Relaxed structures from a DFT study of Bi on Be's site in BeO (P63mc)

They can include metastable forms and reference structures, such as a clean host or a free molecule. Learned potentials proposed many of the starting structures, and made any amorphous part.

A periodic cell (Be51BiO52, charge +2, net moment 1 μB), relaxed in DD-RSH-CAM with forces of up to 0.13 eV/Å left:
104
Lattice="6.7271 6.991 0 -2.6908 9.3213 0 4.0363 2.3303 8.741" pbc="T T T"
Be 1.426 4.012 0.009
Be 5.288 6.081 0.009
Be 2.686 6.229 0
Be -1.276 8.408 0.005
Be 3.884 8.554 0.006
Be 0.162 10.86 0.008
Be 2.726 10.885 0.004
Be 5.312 11.021 0.007
Be 1.336 13.169 0.006
Be 4.01 13.23 0.003
O 1.334 3.876 1.648
O -0.002 6.215 1.644
O 5.369 6.225 1.649
O 1.341 8.544 1.643
O 4.045 8.54 1.641
O -1.347 8.557 1.64
O -0.009 10.861 1.648
O 5.395 10.878 1.643
O 4.027 13.217 1.65
O 4.025 3.871 1.657
O 2.693 6.216 1.651
O 2.705 10.876 1.651
O 6.724 8.545 2.008
Be 2.691 3.101 2.198
Be 4.016 5.422 2.194
Be 1.344 5.459 2.187
Be 0.013 7.757 2.194
Be 2.672 7.766 2.191
Be 1.369 10.085 2.187
Be 4.039 10.101 2.195
Be 2.69 12.428 2.188
Be 5.379 12.453 2.19
Be 4.032 14.758 2.191
Be 5.291 7.722 2.317
Be -1.264 10.042 2.319
Be 6.722 10.199 2.318
O 1.344 5.443 3.818
O 4.033 5.426 3.849
O -0.002 7.764 3.83
O 2.686 7.775 3.824
O 1.347 10.093 3.818
O 4.045 10.094 3.827
O 2.685 12.43 3.847
O 5.383 12.431 3.824
O 4.04 14.767 3.822
O 2.69 3.104 3.852
O 8.097 7.745 3.895
O 5.35 7.753 3.894
O 6.723 10.133 3.894
Be 4.035 3.879 4.332
Be 2.672 6.231 4.341
Be 2.693 10.852 4.337
Be 4.053 13.215 4.337
Be 1.339 3.911 4.373
Be 5.394 6.205 4.372
Be 1.338 8.542 4.362
Be 4.016 8.548 4.391
Be 6.726 8.547 4.396
Be 0.016 10.855 4.373
Be 5.365 10.892 4.391
Be 6.728 13.208 4.362
Be 5.389 15.512 4.394
O 2.672 6.242 5.981
O 5.405 6.224 5.998
O 4.032 8.54 6.026
O 9.415 8.52 5.999
O 1.334 8.553 6.013
O 6.732 8.553 6.027
O 2.693 10.844 5.977
O 5.365 10.882 6.027
O 8.052 10.895 5.999
O 4.066 13.209 5.978
O 6.737 13.208 6.014
O 5.378 15.517 6.031
O 4.036 3.882 6.129
Be 2.593 3.053 6.425
Be 4.033 5.551 6.416
Be 2.792 12.367 6.405
Be 8.057 7.739 6.543
Be 2.671 7.798 6.539
Be 5.392 7.788 6.542
Be 1.342 10.091 6.529
Be 4.042 10.078 6.543
Be 6.701 10.105 6.542
Be 5.413 12.43 6.54
Be 8.072 12.444 6.529
Be 4.043 14.748 6.533
Be 6.729 14.756 6.551
O 4.035 5.794 8.084
O 9.109 9.921 8.091
O 3.006 12.243 8.076
O 6.698 5.401 8.21
O 8.028 7.697 8.206
O 2.651 7.839 8.203
O 5.412 7.812 8.202
O 4.06 10.048 8.201
O 6.673 10.102 8.201
O 5.464 12.427 8.206
O 8.116 12.426 8.207
O 6.727 14.759 8.212
O 8.056 17.13 8.208
Bi 4.045 3.884 8.714
Be 4.049 8.541 8.739
Be 5.371 10.864 8.738

A periodic cell (Be51BiO52, charge +1), relaxed in DD-RSH-CAM with forces of up to 0.15 eV/Å left:
104
Lattice="6.7271 6.991 0 -2.6908 9.3213 0 4.0363 2.3303 8.741" pbc="T T T"
Bi 0.016 1.555 0.008
Be 0.011 6.209 0.001
Be 2.687 6.228 0.002
Be 1.335 8.534 0
Be 2.738 10.882 0.009
Be 1.327 13.161 0.008
Be 4.007 13.243 0.009
O 1.341 8.545 1.65
O 4.05 8.539 1.647
O -1.347 8.564 1.645
O 5.4 10.876 1.649
O 1.329 3.873 1.652
O 4.024 3.87 1.661
O -0.002 6.213 1.65
O 2.693 6.216 1.656
O 5.368 6.23 1.654
O -0.014 10.859 1.653
O 2.707 10.876 1.657
O 4.026 13.22 1.657
O 6.722 8.545 2.136
Be 2.685 3.098 2.198
Be 1.343 5.449 2.187
Be 4.022 5.425 2.197
Be 0.006 7.762 2.192
Be 2.681 7.769 2.19
Be 1.36 10.089 2.187
Be 4.047 10.098 2.192
Be 2.688 12.428 2.194
Be 5.379 12.444 2.19
Be 4.032 14.768 2.188
Be 5.32 7.74 2.344
Be -1.295 10.062 2.346
Be 6.722 10.164 2.345
O 1.346 5.447 3.821
O -0.001 7.76 3.834
O 2.681 7.778 3.827
O 1.351 10.092 3.821
O 4.048 10.093 3.833
O 2.685 12.43 3.849
O 5.381 12.435 3.827
O 4.039 14.769 3.825
O 2.687 3.102 3.857
O 4.03 5.422 3.852
O 5.327 7.742 3.93
O 8.116 7.731 3.93
O 6.72 10.158 3.93
Be 2.676 6.231 4.346
Be 2.695 10.854 4.343
Be 4.05 13.217 4.343
Be 1.341 3.915 4.387
Be 4.032 3.877 4.371
Be 5.386 6.201 4.385
Be 1.337 8.543 4.366
Be 4.011 8.546 4.404
Be 6.725 8.547 4.38
Be 0.021 10.855 4.387
Be 5.364 10.898 4.404
Be 6.729 13.207 4.365
Be 5.392 15.509 4.405
O 2.667 6.246 5.977
O 5.413 6.221 6.001
O 4.029 8.541 6.038
O 9.417 8.515 6.003
O 1.332 8.552 6.017
O 6.733 8.554 6.031
O 2.692 10.835 5.974
O 5.361 10.885 6.039
O 8.051 10.902 6.003
O 4.072 13.213 5.974
O 6.738 13.209 6.017
O 5.379 15.511 6.04
O 4.036 3.882 6.118
Be 2.804 12.36 6.445
Be 4.033 5.563 6.457
Be 8.056 7.738 6.55
Be 2.67 7.797 6.55
Be 5.394 7.785 6.548
Be 9.313 10.039 6.467
Be 1.341 10.094 6.537
Be 6.703 10.105 6.548
Be 8.076 12.444 6.537
Be 4.041 14.744 6.544
Be 4.039 10.08 6.556
Be 5.412 12.433 6.55
Be 6.728 14.756 6.56
O 3.06 12.212 8.041
O 4.03 5.852 8.056
O 9.064 9.895 8.066
O 6.694 5.393 8.214
O 8.02 7.682 8.212
O 5.418 7.823 8.209
O 2.639 7.855 8.209
O 4.067 10.033 8.209
O 6.66 10.103 8.207
O 5.486 12.428 8.211
O 8.121 12.427 8.207
O 6.728 14.759 8.217
O 8.056 17.135 8.209
Be 5.43 6.337 8.731
Be 9.311 8.437 8.734
Be 2.775 10.766 8.729
Be 7.939 10.861 8.731
Be 4.183 13.163 8.732
Be 9.375 13.351 8.733

A periodic cell (Be51BiO52, net moment 1 μB), relaxed in DD-RSH-CAM with forces of up to 0.23 eV/Å left:
104
Lattice="6.7271 6.991 0 -2.6908 9.3213 0 4.0363 2.3303 8.741" pbc="T T T"
Be 0.013 6.204 0
Be 2.701 6.237 -0.001
Be 2.729 10.886 0.002
Be 1.324 13.152 0.002
Be 4.016 13.238 0.003
Bi -0.126 1.629 0.121
O -1.343 8.559 1.649
O 1.326 3.871 1.654
O 4.023 3.868 1.66
O -0.001 6.212 1.653
O 2.693 6.215 1.659
O 5.369 6.235 1.654
O 1.336 8.545 1.65
O 4.021 8.535 1.676
O -0.009 10.857 1.659
O 2.706 10.88 1.659
O 5.39 10.902 1.677
O 4.023 13.225 1.656
Be 2.682 3.09 2.192
Be 1.342 5.445 2.183
Be 4.024 5.423 2.192
Be 0 7.765 2.185
Be 2.672 7.771 2.193
O 6.719 8.549 2.235
Be 1.355 10.093 2.179
Be 4.044 10.101 2.195
Be 2.687 12.43 2.193
Be 5.374 12.451 2.194
Be 4.037 14.777 2.179
Be -1.3 10.064 2.33
Be 5.305 7.745 2.363
Be 6.711 10.175 2.366
O 1.346 5.447 3.82
O 4.03 5.421 3.846
O 0.002 7.758 3.833
O 2.676 7.774 3.834
O 1.357 10.087 3.816
O 4.049 10.093 3.84
O 2.685 12.43 3.844
O 5.378 12.442 3.832
O 4.039 14.773 3.819
O 2.684 3.1 3.853
O 5.309 7.736 3.946
O 8.131 7.721 3.934
O 6.719 10.179 3.95
Be 2.695 10.854 4.345
Be 4.046 13.222 4.343
Be 1.346 3.918 4.395
Be 4.031 3.875 4.384
Be 2.677 6.228 4.35
Be 5.386 6.198 4.385
Be 1.338 8.54 4.367
Be 4.004 8.546 4.416
Be 6.73 8.547 4.357
Be 0.026 10.848 4.38
Be 5.36 10.905 4.416
Be 6.727 13.208 4.366
Be 5.395 15.509 4.402
O 2.671 6.242 5.973
O 5.428 6.222 5.988
O 1.336 8.542 6.016
O 4.029 8.54 6.046
O 6.738 8.556 6.027
O 2.688 10.826 5.961
O 5.36 10.886 6.047
O 8.057 10.904 6.003
O 4.075 13.222 5.958
O 6.734 13.21 6.01
O 5.386 15.51 6.034
O 6.736 17.822 5.986
O 4.032 3.885 6.091
Be 4.05 5.55 6.46
Be 8.063 7.739 6.546
Be 9.333 10.03 6.467
Be 1.347 10.09 6.536
Be 2.796 12.364 6.472
Be 8.073 12.447 6.537
Be 4.045 14.741 6.542
Be 2.675 7.786 6.56
Be 5.401 7.785 6.551
Be 4.032 10.087 6.569
Be 6.713 10.108 6.555
Be 5.399 12.437 6.56
Be 6.73 14.753 6.561
O 4.08 5.899 8.014
O 9.047 9.822 8.02
O 3.11 12.181 7.98
O 6.71 5.398 8.203
O 8.02 7.665 8.21
O 2.641 7.838 8.215
O 5.438 7.837 8.211
O 4.07 10.02 8.215
O 6.672 10.114 8.212
O 5.486 12.436 8.214
O 8.086 12.452 8.184
O 6.728 14.761 8.215
O 8.061 17.11 8.199
Be 5.444 6.332 8.709
Be 9.326 8.426 8.711
Be 2.771 10.819 8.703
Be 5.372 10.87 8.736
Be 7.989 10.865 8.724
Be 4.128 13.144 8.706
Be 9.396 13.307 8.726

A periodic cell (Be51BiO52, charge -1), relaxed in DD-RSH-CAM with forces of up to 0.36 eV/Å left:
104
Lattice="6.7271 6.991 0 -2.6908 9.3213 0 4.0363 2.3303 8.741" pbc="T T T"
Be 0.012 6.181 0.006
Be 2.712 6.25 0
Be 4.029 13.228 0.001
Bi -0.197 1.664 0.16
O 1.319 3.868 1.654
O 4.019 3.874 1.658
O -0.001 6.208 1.665
O 2.688 6.214 1.665
O 5.366 6.247 1.651
O 1.329 8.543 1.656
O 3.981 8.539 1.726
O -1.341 8.552 1.652
O -0.003 10.86 1.664
O 2.703 10.888 1.664
O 5.37 10.93 1.722
O 4.018 13.234 1.658
Be 2.676 3.088 2.186
Be 1.34 5.438 2.182
Be 4.024 5.431 2.186
Be -0.006 7.766 2.178
Be 2.659 7.772 2.204
Be 1.352 10.095 2.171
Be 4.038 10.104 2.212
Be 2.684 12.435 2.188
Be 5.367 12.459 2.201
Be 4.033 14.788 2.169
O 6.709 8.558 2.293
Be -1.314 10.074 2.298
Be 5.286 7.765 2.37
Be 6.692 10.184 2.376
O 2.682 3.098 3.848
O 1.344 5.45 3.823
O 4.029 5.421 3.841
O 0.002 7.756 3.832
O 2.663 7.77 3.85
O 1.358 10.081 3.808
O 2.685 12.431 3.836
O 5.375 12.453 3.841
O 4.037 14.779 3.811
O 8.142 7.714 3.927
O 4.046 10.097 3.858
O 5.291 7.734 3.958
O 6.716 10.199 3.964
Be 6.731 8.549 4.322
Be 2.69 10.851 4.344
Be 4.044 13.229 4.341
Be 1.347 3.922 4.399
Be 4.031 3.874 4.382
Be 2.676 6.225 4.355
Be 5.385 6.2 4.381
Be 1.333 8.538 4.374
Be 3.995 8.546 4.429
Be 0.028 10.841 4.371
Be 5.357 10.914 4.43
Be 6.721 13.211 4.371
Be 5.397 15.512 4.396
O 2.68 10.812 5.943
O 4.075 13.235 5.94
O 2.672 6.236 5.97
O 5.437 6.223 5.975
O 1.337 8.53 6.02
O 6.743 8.559 6.02
O 8.062 10.907 6.001
O 6.724 13.211 6.005
O 5.388 15.512 6.028
O 6.74 17.811 5.968
O 4.038 3.882 6.063
O 4.029 8.539 6.056
O 5.359 10.89 6.059
Be 2.624 3.033 6.462
Be 4.061 5.538 6.46
Be 8.066 7.743 6.543
Be 1.35 10.083 6.53
Be 2.799 12.358 6.474
Be 8.065 12.451 6.538
Be 4.046 14.741 6.537
Be 2.681 7.771 6.581
Be 5.407 7.785 6.553
Be 4.027 10.096 6.592
Be 6.724 10.112 6.572
Be 5.381 12.439 6.58
Be 6.727 14.752 6.563
O 3.192 12.124 7.915
O 4.115 5.909 7.982
O 9.06 9.777 7.977
O 6.724 5.401 8.193
O 8.023 7.661 8.209
O 2.644 7.816 8.227
O 5.455 7.838 8.213
O 4.079 9.99 8.23
O 6.691 10.125 8.221
O 5.495 12.447 8.227
O 8.043 12.486 8.158
O 6.726 14.771 8.214
O 8.069 17.092 8.186
Be 5.45 6.317 8.691
Be 9.345 8.426 8.69
Be 2.772 10.844 8.688
Be 5.381 10.871 8.734
Be 8.08 10.9 8.739
Be 4.089 13.13 8.69
Be 6.759 13.227 8.74
Be 9.407 13.219 8.738
Be 5.362 15.485 8.738

A periodic cell (Be51BiO52, charge -2, net moment 1 μB), relaxed in DD-RSH-CAM with forces of up to 0.17 eV/Å left:
104
Lattice="6.7271 6.991 0 -2.6908 9.3213 0 4.0363 2.3303 8.741" pbc="T T T"
Be 2.742 10.879 0
Bi -0.088 1.523 0.292
O 1.338 3.886 1.671
O 4.018 3.854 1.659
O 0.003 6.195 1.66
O 2.693 6.213 1.662
O 5.339 6.191 1.693
O -1.319 8.504 1.702
O 1.331 8.533 1.658
O 3.987 8.533 1.707
O 0.013 10.847 1.674
O 2.709 10.875 1.664
O 5.363 10.924 1.723
O 4.014 13.221 1.66
Be 2.672 3.08 2.183
Be 1.347 5.435 2.173
Be 4.018 5.408 2.192
Be 0.003 7.739 2.189
Be 2.667 7.767 2.194
Be 1.359 10.083 2.172
Be 4.047 10.094 2.203
Be 2.685 12.424 2.184
Be 5.367 12.449 2.191
Be 4.03 14.77 2.178
Be -1.29 10.033 2.319
Be 6.699 10.177 2.335
Be 5.285 7.728 2.35
O 6.728 8.541 2.423
O 2.681 3.088 3.845
O 4.018 5.401 3.844
O 1.344 5.452 3.813
O 0.014 7.737 3.848
O 2.665 7.768 3.84
O 1.372 10.072 3.81
O 2.687 12.422 3.832
O 5.374 12.452 3.836
O 4.042 14.772 3.815
O 8.182 7.682 3.946
O 4.05 10.087 3.853
O 5.258 7.71 3.955
O 6.71 10.228 3.957
Be 6.73 8.546 4.232
Be 2.67 6.221 4.345
Be 2.699 10.842 4.342
Be 4.049 13.229 4.333
Be 1.34 3.925 4.384
Be 4.026 3.864 4.386
Be 5.38 6.187 4.376
Be 1.341 8.526 4.378
Be 3.993 8.536 4.435
Be 0.041 10.834 4.377
Be 5.358 10.913 4.427
Be 6.727 13.198 4.375
Be 5.41 15.496 4.411
O 2.654 6.232 5.943
O 2.681 10.81 5.939
O 4.086 13.238 5.924
O 4.041 3.874 6.045
O 5.453 6.215 5.956
O 1.342 8.524 6.018
O 6.743 8.556 6.007
O 8.052 10.917 5.973
O 6.724 13.203 6.013
O 5.4 15.512 6.039
O 6.754 17.814 5.966
O 4.026 8.534 6.062
O 5.353 10.885 6.059
Be 2.792 12.373 6.442
Be 2.618 3.052 6.455
Be 4.056 5.535 6.451
Be 1.349 10.077 6.535
Be 8.074 12.44 6.535
Be 4.051 14.744 6.533
Be 2.689 7.751 6.599
Be 5.409 7.772 6.559
Be 8.071 7.761 6.551
Be 4.017 10.096 6.606
Be 6.725 10.098 6.563
Be 5.378 12.432 6.582
Be 6.734 14.746 6.568
O 4.084 5.972 7.894
O 8.982 9.825 7.923
O 3.205 12.163 7.872
O 6.738 5.409 8.181
O 8.042 7.669 8.218
O 2.635 7.812 8.234
O 5.459 7.835 8.22
O 4.046 10.012 8.239
O 6.658 10.126 8.221
O 5.498 12.447 8.23
O 8.073 12.451 8.165
O 6.731 14.754 8.215
O 8.058 17.068 8.173
Be 5.396 6.269 8.675
Be 4.036 8.515 8.735
Be 9.381 8.506 8.692
Be 6.751 8.572 8.732
Be 2.685 10.925 8.711
Be 5.354 10.867 8.733
Be 8.064 10.874 8.703
Be 9.473 13.14 8.732
Be 4.084 13.154 8.683
Be 5.366 15.491 8.734
Be 8.067 15.549 8.738

A periodic cell (Be51BiO52, charge -3), relaxed in DD-RSH-CAM with forces of up to 0.15 eV/Å left:
104
Lattice="6.7271 6.991 0 -2.6908 9.3213 0 4.0363 2.3303 8.741" pbc="T T T"
Bi 0.004 1.541 0.33
O 1.366 3.917 1.723
O 4.026 3.851 1.662
O 0.005 6.197 1.668
O 2.699 6.221 1.673
O 5.338 6.173 1.72
O -1.313 8.496 1.715
O 1.332 8.532 1.669
O 3.988 8.537 1.715
O 0.051 10.85 1.724
O 2.721 10.873 1.664
O 5.37 10.922 1.717
O 4.017 13.218 1.663
Be 2.685 3.085 2.199
Be 1.355 5.447 2.179
Be 4.019 5.405 2.19
Be 0.005 7.739 2.193
Be 2.673 7.772 2.189
Be 1.374 10.082 2.178
Be 4.058 10.09 2.198
Be 2.688 12.422 2.18
Be 5.372 12.446 2.188
Be 4.032 14.769 2.185
Be 5.305 7.729 2.311
Be -1.274 10.04 2.314
Be 6.723 10.178 2.317
O 6.732 8.542 2.457
O 4.013 5.4 3.847
O 1.339 5.466 3.817
O 2.669 7.769 3.84
O 1.385 10.062 3.815
O 2.69 12.418 3.83
O 5.374 12.452 3.837
O 4.045 14.769 3.821
O 2.685 3.09 3.857
O 0.018 7.737 3.856
O 5.255 7.706 3.949
O 8.188 7.68 3.944
O 4.058 10.085 3.851
O 6.709 10.234 3.951
Be 6.725 8.544 4.214
Be 2.664 6.224 4.341
Be 2.705 10.833 4.336
Be 4.051 13.228 4.333
Be 1.333 3.934 4.376
Be 4.026 3.864 4.383
Be 5.379 6.191 4.372
Be 1.348 8.522 4.383
Be 4.001 8.53 4.435
Be 0.047 10.827 4.371
Be 5.364 10.911 4.432
Be 6.723 13.201 4.383
Be 5.413 15.502 4.414
O 2.635 6.235 5.924
O 5.453 6.21 5.947
O 2.679 10.797 5.92
O 4.082 13.239 5.916
O 6.764 17.803 5.947
O 4.041 3.874 6.026
O 1.342 8.517 6.019
O 6.741 8.553 6.021
O 8.039 10.934 5.952
O 6.711 13.206 6.019
O 5.404 15.516 6.036
O 4.026 8.532 6.064
O 5.349 10.886 6.061
Be 2.604 3.051 6.437
Be 4.04 5.538 6.432
Be 2.784 12.364 6.418
Be 1.348 10.072 6.527
Be 8.064 12.44 6.529
Be 4.055 14.75 6.529
Be 2.695 7.744 6.607
Be 5.406 7.759 6.582
Be 8.079 7.779 6.577
Be 4.017 10.098 6.615
Be 6.735 10.094 6.583
Be 5.359 12.429 6.606
Be 6.729 14.747 6.574
O 4.033 6.019 7.843
O 8.907 9.802 7.848
O 3.204 12.122 7.828
O 6.753 5.422 8.16
O 8.047 7.671 8.231
O 2.624 7.829 8.24
O 5.456 7.816 8.233
O 4.048 10.001 8.244
O 6.642 10.124 8.23
O 5.474 12.445 8.24
O 8.068 12.451 8.161
O 6.73 14.75 8.218
O 8.057 17.062 8.159
Be 5.349 6.159 8.695
Be 4.048 8.507 8.736
Be 6.749 8.562 8.732
Be 9.436 8.6 8.703
Be 2.662 10.925 8.701
Be 5.351 10.872 8.737
Be 8.121 10.864 8.697
Be 9.462 13.146 8.71
Be 3.953 13.189 8.708
Be 6.759 13.199 8.736
Be 5.365 15.503 8.728
Be 8.057 15.556 8.735

A periodic cell (Be51BiO52, charge -4, net moment 1 μB), relaxed in DD-RSH-CAM with forces of up to 0.14 eV/Å left:
104
Lattice="6.7271 6.991 0 -2.6908 9.3213 0 4.0363 2.3303 8.741" pbc="T T T"
Be 1.297 8.549 0.001
Be 2.737 10.871 0.002
Be 4.011 13.234 0.001
Bi 0.009 1.548 0.184
O 4.028 3.845 1.668
O 1.375 3.923 1.708
O 0.005 6.188 1.677
O 2.703 6.227 1.678
O 5.34 6.165 1.71
O -1.317 8.484 1.708
O 1.324 8.533 1.678
O 3.979 8.547 1.707
O 0.06 10.853 1.713
O 2.725 10.873 1.671
O 5.362 10.925 1.711
O 4.014 13.22 1.669
Be 2.68 3.081 2.192
Be 1.358 5.444 2.18
Be 4.023 5.409 2.185
Be 0 7.737 2.193
Be 2.675 7.776 2.192
Be 5.343 7.753 2.245
Be -1.312 10.062 2.249
Be 1.371 10.083 2.179
Be 4.061 10.09 2.202
Be 2.691 12.419 2.182
Be 5.371 12.441 2.19
Be 4.03 14.772 2.185
Be 6.724 10.135 2.253
O 6.73 8.542 2.52
O 2.678 3.086 3.838
O 4.012 5.401 3.83
O 1.345 5.468 3.819
O 2.663 7.771 3.844
O 1.389 10.066 3.816
O 2.696 12.414 3.819
O 5.37 12.456 3.839
O 4.043 14.769 3.821
O 0.017 7.731 3.856
O 5.237 7.694 3.946
O 4.058 10.085 3.857
O 6.709 10.258 3.948
O 5.518 16.989 3.937
Be 6.725 8.545 4.143
Be 2.671 6.222 4.344
Be 2.707 10.836 4.344
Be 4.046 13.23 4.34
Be 1.331 3.93 4.378
Be 4.022 3.862 4.358
Be 5.372 6.195 4.374
Be 1.345 8.523 4.385
Be 4.005 8.524 4.437
Be 0.042 10.828 4.372
Be 5.37 10.91 4.435
Be 6.723 13.197 4.385
Be 5.414 15.509 4.412
O 2.639 6.231 5.928
O 2.673 10.798 5.927
O 4.078 13.241 5.921
O 4.044 3.873 5.954
O 5.454 6.205 5.954
O 1.341 8.516 6.018
O 6.743 8.554 6.042
O 8.048 10.938 5.957
O 6.713 13.205 6.019
O 5.405 15.514 6.037
O 6.768 17.809 5.951
O 4.025 8.533 6.07
O 5.349 10.887 6.067
Be 2.621 3.061 6.48
Be 4.046 5.519 6.474
Be 1.344 10.075 6.532
Be 2.766 12.374 6.457
Be 8.069 12.439 6.534
Be 4.054 14.748 6.533
Be 2.705 7.738 6.625
Be 5.411 7.761 6.594
Be 8.077 7.79 6.592
Be 4.016 10.104 6.631
Be 6.743 10.088 6.597
Be 5.349 12.425 6.627
Be 6.728 14.747 6.576
O 4.035 6.14 7.847
O 3.31 12.059 7.826
O 8.797 9.742 7.851
O 6.757 5.416 8.162
O 8.043 7.637 8.244
O 5.48 7.834 8.246
O 6.612 10.14 8.244
O 8.072 12.457 8.164
O 6.73 14.749 8.222
O 8.049 17.059 8.162
O 2.599 7.85 8.251
O 4.05 9.971 8.256
O 5.506 12.454 8.252
Be 5.351 6.171 8.699
Be 4.049 8.49 8.74
Be 6.763 8.573 8.733
Be 9.433 8.605 8.712
Be 2.663 10.924 8.707
Be 8.109 10.861 8.702
Be 9.469 13.14 8.721
Be 3.937 13.187 8.719
Be 5.363 15.488 8.735

A periodic cell (Be51BiO52, charge -5), relaxed in DD-RSH-CAM with forces of up to 0.16 eV/Å left:
104
Lattice="6.7271 6.991 0 -2.6908 9.3213 0 4.0363 2.3303 8.741" pbc="T T T"
Bi 0.034 1.508 0.006
Be 2.766 10.884 -0.001
O 1.372 3.923 1.677
O 4.032 3.85 1.661
O 0.006 6.181 1.677
O 2.703 6.241 1.661
O 5.352 6.17 1.679
O -1.317 8.471 1.691
O 1.315 8.544 1.676
O 3.977 8.559 1.682
O 0.075 10.863 1.686
O 2.733 10.877 1.669
O 5.368 10.919 1.697
O 4.019 13.219 1.664
Be -1.372 10.107 2.041
Be 5.395 7.79 2.11
Be 2.675 3.082 2.172
Be 1.361 5.444 2.172
Be 4.028 5.432 2.161
Be -0.003 7.742 2.193
Be 2.676 7.785 2.182
Be 1.369 10.091 2.18
Be 4.063 10.095 2.199
Be 6.728 10.113 2.2
Be 2.699 12.421 2.174
Be 5.374 12.438 2.191
Be 4.032 14.773 2.179
O 6.732 8.563 2.509
O 2.662 3.09 3.797
O 4.01 5.434 3.78
O 1.35 5.473 3.811
O 2.664 7.784 3.832
O 1.382 10.08 3.817
O 2.701 12.419 3.791
O 5.367 12.463 3.84
O 4.037 14.773 3.815
O 0.015 7.739 3.85
O 5.248 7.711 3.94
O 4.055 10.097 3.853
O 6.711 10.268 3.941
O 8.189 7.684 3.953
Be 6.735 8.538 4.081
Be 4.013 3.883 4.281
Be 2.678 6.232 4.339
Be 1.332 3.927 4.382
Be 5.367 6.218 4.364
Be 1.344 8.536 4.38
Be 4.02 8.531 4.429
Be 0.016 10.841 4.372
Be 2.7 10.858 4.356
Be 5.378 10.912 4.435
Be 4.032 13.234 4.353
Be 6.724 13.204 4.384
Be 5.407 15.532 4.403
O 4.021 3.922 5.808
O 2.639 6.244 5.925
O 2.661 10.818 5.939
O 4.06 13.253 5.936
O 5.452 6.216 5.95
O 1.337 8.526 6.01
O 8.052 10.945 5.965
O 6.713 13.213 6.012
O 5.404 15.518 6.032
O 6.768 17.831 5.962
O 4.022 8.546 6.062
O 6.739 8.563 6.076
O 5.348 10.893 6.063
Be 4.053 5.489 6.496
Be 1.34 10.094 6.532
Be 8.074 12.443 6.526
Be 4.048 14.754 6.528
Be 2.676 3.095 6.552
Be 2.709 7.743 6.619
Be 5.413 7.771 6.589
Be 8.076 7.809 6.594
Be 4.008 10.127 6.641
Be 6.75 10.092 6.606
Be 2.687 12.419 6.569
Be 5.324 12.425 6.643
Be 6.726 14.753 6.565
O 3.457 11.981 7.845
O 4.039 6.214 7.851
O 8.694 9.703 7.875
O 6.765 5.421 8.16
O 8.048 7.609 8.245
O 5.506 7.84 8.246
O 2.58 7.851 8.248
O 8.089 12.461 8.162
O 6.737 14.751 8.215
O 8.045 17.044 8.159
O 4.045 9.916 8.26
O 6.57 10.169 8.251
O 5.56 12.479 8.251
Be 5.365 6.203 8.679
Be 4.052 8.456 8.732
Be 6.779 8.593 8.712
Be 9.415 8.588 8.697
Be 2.682 10.9 8.7
Be 5.297 10.903 8.727
Be 8.063 10.86 8.693
Be 3.946 13.188 8.718
Be 9.475 13.154 8.708
Be 5.369 15.475 8.73
Be 8.041 15.566 8.736

A periodic cell (Be51BiO52, charge +3), relaxed in r2SCAN with forces of up to 0.29 eV/Å left:
104
Lattice="6.7271 6.991 0 -2.6908 9.3213 0 4.0363 2.3303 8.741" pbc="T T T"
Be 1.455 4.027 0.035
Be 5.288 6.051 0.035
Be 0.016 6.209 0.002
Be 2.684 6.235 0.003
Be -1.278 8.375 0.034
Be 1.331 8.531 0.001
Be 3.857 8.574 0.035
Be 0.184 10.871 0.034
Be 2.726 10.886 0.004
Be 5.285 11.035 0.036
Be 1.336 13.166 0.007
Be 4.009 13.232 0.002
O 0 6.213 1.646
O -1.348 8.548 1.645
O 1.337 8.545 1.645
O 4.037 8.545 1.648
O 2.705 10.874 1.649
O 5.388 10.883 1.649
O 4.029 13.217 1.647
O 1.342 3.88 1.652
O 4.027 3.872 1.673
O 2.694 6.221 1.653
O 5.371 6.219 1.653
O -0.005 10.864 1.651
O 6.726 8.544 1.871
Be 2.68 3.094 2.189
Be 4.014 5.438 2.18
Be 1.345 5.466 2.192
Be 0.015 7.752 2.202
Be 2.665 7.77 2.199
Be 1.372 10.082 2.193
Be 4.037 10.103 2.206
Be 2.708 12.418 2.171
Be 5.381 12.458 2.199
Be 4.036 14.753 2.203
Be 5.276 7.717 2.29
Be -1.248 10.03 2.293
Be 6.72 10.217 2.289
O 1.345 5.442 3.821
O -0.001 7.764 3.835
O 2.687 7.774 3.829
O 1.347 10.093 3.821
O 4.041 10.095 3.831
O 2.687 12.429 3.849
O 5.382 12.431 3.829
O 4.039 14.763 3.827
O 2.691 3.106 3.854
O 4.035 5.428 3.851
O 5.367 7.759 3.867
O 8.086 7.754 3.871
O 6.725 10.118 3.866
Be 4.037 3.879 4.136
Be 2.666 6.235 4.346
Be 2.691 10.845 4.343
Be 4.06 13.217 4.343
Be 1.332 3.914 4.368
Be 5.406 6.211 4.369
Be 1.337 8.542 4.367
Be 4.02 8.549 4.387
Be 6.728 8.549 4.392
Be 0.016 10.848 4.37
Be 5.363 10.888 4.387
Be 6.727 13.208 4.368
Be 5.388 15.513 4.39
O 2.674 6.242 5.989
O 5.403 6.225 6.003
O 4.035 8.535 6.023
O 9.408 8.521 6.003
O 1.333 8.555 6.018
O 6.737 8.555 6.024
O 2.692 10.845 5.987
O 5.364 10.883 6.023
O 8.05 10.892 6
O 4.066 13.208 5.989
O 6.742 13.21 6.018
O 5.377 15.515 6.03
O 4.039 3.881 6.316
Be 2.573 3.043 6.403
Be 4.032 5.571 6.397
Be 2.81 12.356 6.39
Be 8.051 7.731 6.544
Be 2.67 7.805 6.541
Be 5.396 7.795 6.539
Be 1.34 10.09 6.531
Be 4.047 10.072 6.54
Be 6.693 10.106 6.539
Be 5.422 12.428 6.54
Be 8.072 12.444 6.531
Be 4.045 14.749 6.536
Be 6.73 14.757 6.553
O 4.039 5.819 8.132
O 9.086 9.909 8.137
O 3.015 12.234 8.133
O 6.69 5.393 8.219
O 8.024 7.696 8.211
O 2.654 7.84 8.205
O 5.411 7.812 8.198
O 4.062 10.051 8.197
O 6.676 10.102 8.198
O 5.465 12.422 8.206
O 8.126 12.42 8.211
O 6.725 14.76 8.22
O 8.054 17.144 8.213
Bi 4.033 3.886 8.584
